First-principles data

## D019 Fe₃Ga in P6₃/mmc, (0001) biaxial strain, ε = +3%
GAM results
remark: doubtful
energy relative to the unstrained cell: 16.08 meV/atom
mean in-plane stress, positive in tension: 7.146 GPa

## ordered AuCd₀.₅Zn₀.₅ in I4/mmm
r2SCAN results
formation energy: -0.17 eV/atom

## C14H14N4O6 in P-1
r²SCAN+D3(BJ)-ATM results
volume: 8.8 Å³/atom
experiment: volume = 8.87 Å³/atom (100 K, diffraction)

## distrontium ruthenate in I4/mmm, pressure: 15 GPa
LDA results
density of states within about 0.2 eV of the Fermi level: 0.412 states/eV per atom

## SrZnF₄ in Cmcm
PBEsol results
electron effective mass: 0.51 m_e

## W₂S₂SeTe in P3m1
rev-vdW-DF2 results
volume: 20.2 Å³/atom

## CdSbAs in P3m1
HSE06 results
formation energy: 0.07 eV/atom

## ordered Hf₀.₇₅Ti₀.₂₅P in P3m1
r2SCAN results
density: 8.479 g/cm³
mean distance to the nearest neighbour: 2.548 Å
lattice constant a: 3.626 Å
lattice constant c: 12.17 Å
shortest distance from Ti to another atom: 2.454 Å

## Hf3TiRh4Ge4 in Pm
HSE06 results
volume: 16.0 Å³/atom

## HfTi2CrC4 in C2/m
r2SCAN results
lattice constant a: 10.22 Å
lattice constant b: 3.117 Å
lattice constant c: 5.320 Å
density: 7.437 g/cm³
mean distance to the nearest neighbour: 2.148 Å
β of the conventional cell: 99.68 °

## C₅H₃Cl₂N in Fmm2
BEEF-vdW results
computed band gap: 3.80 eV

## AgAuNiBi in P3m1
HSE06 results
lowest optical phonon at the zone centre (negative if imaginary): 32.10 cm⁻¹

## RuZrNbN₂ in R3m
PBEsol results
volume: 12.2 Å³/atom

## GeSb2Te4 in R-3m
PBEsol results
volume: 28.9 Å³/atom

## TaMoSi₂C₄ in P3m1, P3m1 ordering, 10% unlike pairs
r2SCAN results
density: 6.637 g/cm³
mean distance to the nearest neighbour: 1.948 Å
lattice constant a: 3.170 Å
lattice constant c: 21.91 Å

## MgHg3Se2Te2 in Cmm2
r2SCAN results
remark: doubtful
computed band gap: 0.25 eV

## LaMoSbO6 in P312
LDA results
computed band gap: 0.97 eV

## GeS2 in I-42d, +3% uniaxial strain along [001], other dimensions held
HSE06 results
computed smallest direct gap: 3.811 eV
energy relative to the unstrained cell: 2.871 meV/atom
uniaxial stress, positive in tension: 1.246 GPa

## V₁₀NbW in C2/m, ordered Immm structure
BEEF-vdW results
density of states within about 0.4 eV of the Fermi level: 1.534 states/eV per atom

## C₂₀H₁₄N₂S₆ in P2₁/c, pressure: 4.5 GPa
r²SCAN+D3(BJ) results
lattice constant a: 11.72 Å
lattice constant b: 4.239 Å
lattice constant c: 17.18 Å
density: 1.928 g/cm³
mean distance to the nearest neighbour: 1.233 Å
shortest distance from H to its first shell of neighbours: 1.078 Å
experiment: C20H14N2S6 (P21/c): a = 11.984, b = 4.793, c = 18.29 Å (single crystal, 271 K, single-crystal X-ray diffraction, on the paper's own axes)

## CaEuFe₄Si₄ in Cmmm, biaxially strained by -3% in the (010) plane, cell otherwise fixed
PBEsol results
mean distance to the nearest neighbour: 2.379 Å
shortest distance from Fe to its first shell of neighbours: 2.234 Å
longest distance from Fe to its first shell of neighbours: 2.236 Å

## TiRuRhAl in F4̄3m, (110) biaxial strain, ε = -2.4%
HSE06 results
volume: 13.2 Å³/atom

## In₇GaTe₃Se₅ in P3m1, pressure: 1.5 GPa
HSE06+D3 results
computed smallest direct gap: 0.711 eV

## TiMnCo₄ in F4̄3m
PBEsol+SOC results
magnetic moment: 1.29 μB/atom